Simulation summary

formula, symmetry, case, measured, method, remark, bulk modulus [GPa]
wurtzite indium monoantimonide, P6_3mc, -, "InSb (zincblende, F-43m): bulk modulus = 47 GPa", GGA-PBEsol, -, 43
PbGeTeO6, P-6c2, -, -, MACE-MPA-0 (machine-learned potential), -, 93
niobium monoarsenide (NbAs), I4_1md, on the lattice of NbP, "NbAs (tetragonal, I41md): bulk modulus = 180 GPa (high-pressure XRD)", GGA-PBEsol, -, 268
MgHfCo2, Fm-3m, -, -, r²SCAN, -, 153
zinc-blende SrO, F-43m, -, "SrO (rocksalt, Fm-3m): bulk modulus = 86.7 GPa", optB88-vdW, doubtful, 68
BaLi4Sb2, R-3m, -, -, PET-MAD-S 1.6 (machine-learned potential), -, 29
PtNiCuAl, Pmmm, -, -, PET-OMat-S (machine-learned potential), -, 179
RbAlAsH, P63mc, on the lattice of RbAlPH, -, r²SCAN, -, 49
MnCo3Ni12, P4/mmm, -, -, PET-OMat-S (machine-learned potential), -, 186
BaPbAu2As2, P-3m1, -, -, PET-OMat-S (machine-learned potential), -, 56
Ba2Zn3, R-3m, -, -, MACE-MPA-0 (machine-learned potential), -, 18
AlB2N2P, P3m1, -, -, PET-MAD-S 1.6 (machine-learned potential), -, 212
SrCuZnAs2, I-4m2, -, -, PET-MAD-S 1.6 (machine-learned potential), -, 60
Pb2La2ZnW2O12, R-3, -, -, CHGNet 0.3.0 (machine-learned potential), -, 70
RhGe2, Fm-3m, -, -, GGA-PBEsol, -, 142
Zr2In, Cmcm, -, -, MACE-MPA-0 (machine-learned potential), -, 93